Simulation summary

Formula; Symmetry; Method; Remark; net magnetization [μ_B/atom]; measured
1T-titanium ditelluride; P-3m1; BLYP; it relaxed far from the starting structure; 0.00; -
Au1 Nb3; Pm-3n; PBE0; -; 0.23; -
CoP; Pnma; r2SCAN+D4; -; 0.14; -
Cs2AgF4; Cmce; HSEsol; -; 0.14; saturation moment per atom 0.1286 μB (saturation magnetization)
V2GeC; P63/mmc; PBE+D3; -; 0.00; -
chalcopyrite AgFeSe2; I-42d; GGA-PBEsol; in its own antiferromagnetic order; 0.00; -
HfRh3; Pm-3m; vdW-DF-cx; -; 0.00; -
NiAs-type nickel(II) sulfide; -; PBE+U; in its own antiferromagnetic order; 0.00; -
Ba2BiFeS5; Pnma; r2SCAN+D3; in its own antiferromagnetic order; 0.00; -
LaVI5O16; P21/c; BLYP; -; 0.04; -
zirconium trichloride (ZrCl3); P63/mcm; optB86b-vdW; -; 0.00; -
hcp terbium; -; vdW-DF2; 4f moments left out; 0.00; saturation moment per atom 9.33 μB